tetragonal MgSnP (space group P4/nmm) | MACE-MPA-0 (machine-learned potential) | cell volume per atom 22.9 A^3/atom
cassiterite (SnO$_{2}$), +0.5% axial strain in the [001] direction | PBEsol | strain energy E$_{s}$ 0.264 meV per atom | uniaxial tensile stress (negative in compression) 1.469 GPa
rock-salt NbC (space group Fm-3m), at 5 GPa | PBE | mean density of states in a window of roughly ±0.2 eV centred on E$_{F}$ 0.373 states/eV per atom | mean Fermi velocity ⟨v$_{F}$⟩ 7.929 10⁵ m/s | isotropically averaged Drude plasma energy 7.407 eV | mean ρ$_{0}$ × λ over crystal directions 7.189 10⁻¹⁶ Ω m²
Ti3Sb (space group Pm-3n) | PBEsol | cell volume per atom 17.1 A^3/atom; vs observed: volume = 17.76 Å³/atom (diffraction)
rhombohedral NiRu (space group R$\bar{3}$m) | r2SCAN | mean density of states in a window of roughly ±0.2 eV centred on E$_{F}$ 1.188 states/eV per atom | mean Fermi velocity ⟨v$_{F}$⟩ 4.039 10⁵ m/s | isotropically averaged Drude plasma energy 7.722 eV | intraband plasma energy for polarisation parallel to the basal plane 8.072 eV | c-axis Drude plasma frequency 6.968 eV | mean ρ$_{0}$ × λ over crystal directions 4.678 10⁻¹⁶ Ω m²
cubic TaTi$_{3}$C$_{4}$ (space group Pm$\bar{3}$m) | PBEsol | cell volume per atom 10.2 A^3/atom
trigonal AlBP$_{2}$ (space group P3m1) | GW (G0W0@PBE) | theoretical minimum direct energy gap 2.076 eV
rock-salt ScS (space group Fm-3m), +1.5% uniaxial strain along [110] | PBEsol | room-temperature resistivity 29.1 uOhm cm; vs observed: unstrained ScS (Fm-3m): resistivity = 20 μΩ cm (300 K)